Computed values

1. Pb2Sn2HgTe5 (space group Cm, monoclinic): r2SCAN mean atomic volume 33.7 Å³/atom
2. Ca2TeF2 (space group Fmmm, orthorhombic): LDA mean atomic volume 18.2 Å³/atom
3. 21R-SiC (space group R3m), +1.2% uniaxial strain along [1-100]: r2SCAN minimum optical phonon frequency ω_min at the Γ point (imaginary modes negative) 128.4 cm-1, ⟨ε_∞⟩ 6.622, static refractive index n(0) averaged over directions 2.573 [experimental value: unstrained SiC (phase not stated): electronic permittivity 6.7 (table mostly at 300 K); unstrained SiC (α, P63mc): refractive index 2.63]
4. rhombohedral potassium niobium oxide (space group R3m, rhombohedral), under biaxial strain of -1% in the (11-20) plane: r2SCAN mean atomic volume 12.8 Å³/atom [experimental value: unstrained KNbO3 (P4mm): volume 12.98 Å³/atom (diffraction)]
5. Zn4S3Se (space group Pmm2, orthorhombic): Stillinger-Weber (force field) minimum optical phonon frequency ω_min at the Γ point (imaginary modes negative) 82.89 cm-1
6. Cs2Na2ZrS3Se (space group P1): PBEsol density ρ 2.905 g/cm^3, ⟨d_NN⟩ 2.722 angstrom, lattice parameter along the a axis 6.797 angstrom, cell length b 6.898 angstrom, cell parameter along the c axis 7.635 angstrom, avg. NN distance at the Na site (4 neighbors) 2.836 angstrom
7. CoNi2Al (space group R-3m, rhombohedral): r2SCAN net magnetization 0.67 Bohr magnetons per atom
8. BeAg2GeS4 (space group I-4, tetragonal), shear strain of +2.25% between the [110] and [001] directions: PBEsol static dielectric constant 10.2
9. Rh3NiGa2 (space group P-3m1): PET-OMat-S (machine-learned potential) (remark: without LO-TO splitting) top zone-centre optical mode 232 cm-1
10. Mg2WAu3 (space group P4/mmm): PBEsol ΔE_f -0.17 eV per atom
11. fluorite-type SrCl2 (space group Fm-3m), -2.4% uniaxial strain along [110]: rev-vdW-DF2 mean atomic volume 28.4 Å³/atom [experimental value: unstrained SrCl2 (Fm-3m): volume 28.30 Å³/atom (diffraction)]
12. Cs2Na2Mg4Sb3As (space group I4mm, tetragonal): r²SCAN+rVV10 calculated band gap E_g 1.04 eV
13. CaCdZn2S4 (space group Amm2, orthorhombic): r2SCAN directionally averaged hole effective mass (harmonic mean) 0.523 m_0
14. NiAu4In (space group P4/mmm, tetragonal): PBEsol (remark: doubtful) electronic DOS in a window of about ±0.2 eV centered on the Fermi energy 0.468 states/eV per atom
15. HfCuSi2 (space group P4/nmm, tetragonal), under biaxial strain of -1.2% in the (001) plane: r2SCAN mean atomic volume 14.9 Å³/atom
16. LaAgOSe (space group P4/nmm, tetragonal), -2% [001] uniaxial strain: LDA calculated E_g^dir 1.050 eV
17. LaLuV2O8 (space group I-4m2, tetragonal), under biaxial strain of +0.5% in the (001) plane: HSE06 calculated E_g^dir 4.647 eV, total energy per atom referenced to zero strain 0.459 meV atom⁻¹, average in-plane normal stress (+ tensile, − compressive) 1.045 GPa
18. Au2CuVTe4 (space group P-42m, tetragonal): r2SCAN (remark: doubtful: two programs disagree under PBEsol) mean atomic volume 28.8 Å³/atom
19. Pb2MgS3 (space group P-3m1, trigonal): PET-OMat-S (machine-learned potential) C44 41.49 GPa, ν_VRH 0.280, longitudinal acoustic velocity (polycrystalline average) 3.946 km/s, transverse sound velocity v_t of the polycrystalline aggregate 2.182 km/s, Debye characteristic temperature from elastic data 251.4 K
20. Rb2K2SeS (space group Pmn21), +0.5% biaxial strain in the (010) plane: PBEsol calculated E_g^dir 2.098 eV
21. V2Ru2CoPt3 (space group Fmmm, orthorhombic): SevenNet-l3i5 (machine-learned potential) bulk modulus B_0 252 GPa
22. CuNiGe3O8 (space group Cm), -2.25% biaxial strain in the (100) plane, other dimensions held: evGW0@r²SCAN (remark: doubtful) calculated band gap E_g 4.49 eV
23. VFeCoGa (space group F-43m, cubic), biaxially strained by +1.6% in the (001) plane, cell otherwise fixed: r2SCAN (remark: doubtful) electronic DOS in a window of about ±0.2 eV centered on the Fermi energy 0.819 states/eV per atom, ⟨v_F⟩ 2.080 10⁵ m/s, spin polarisation of the electronic states near the Fermi level -7.28 %, maximum local spin moment 1.717 μB, total energy per atom referenced to zero strain 5.616 meV atom⁻¹, average in-plane normal stress (+ tensile, − compressive) 3.612 GPa
24. SnPb3S3Se (space group R3m, rhombohedral): LDA minimum optical phonon frequency ω_min at the Γ point (imaginary modes negative) 26.96 cm-1
25. Cs2Mg2SbBi (space group P4mm, tetragonal): RS-DDH calculated E_g^dir 1.365 eV
26. Ti2Sn (space group P63/mmc), +1.5% biaxial strain in the (0001) plane: PBEsol mean atomic volume 18.1 Å³/atom [experimental value: unstrained Ti2Sn (P63/mmc): volume 17.81 Å³/atom (diffraction)]
27. Sr6Bi3I2Br (space group C2/m, monoclinic): r²SCAN+D3(BJ)-ATM mean atomic volume 39.5 Å³/atom
28. Ta2Si3C4Ge (space group I-4m2, tetragonal), under biaxial strain of -3% in the (110) plane: PBEsol electronic DOS in a window of about ±0.2 eV centered on the Fermi energy 0.524 states/eV per atom, average in-plane normal stress (+ tensile, − compressive) -6.917 GPa
29. K2MnCl4Br2 (space group I4/mmm, tetragonal), under biaxial strain of +2.4% in the (001) plane: HSE06 lattice strain perpendicular to the (001) planes -2.333 %
30. YCoAl2 (space group Cmcm, orthorhombic), +1% [100] uniaxial strain: r2SCAN electronic DOS in a window of about ±0.2 eV centered on the Fermi energy 0.725 states/eV per atom, total energy per atom referenced to zero strain 0.728 meV atom⁻¹, uniaxial stress σ (positive in tension) 1.230 GPa
31. Ca2PdIn (space group P4/mmm, tetragonal): rev-vdW-DF2 (remark: doubtful) ⟨v_F⟩ 6.832 10⁵ m/s
32. In3AlAs2P2 (space group Pmm2, orthorhombic): PBEsol mean atomic volume 25.3 Å³/atom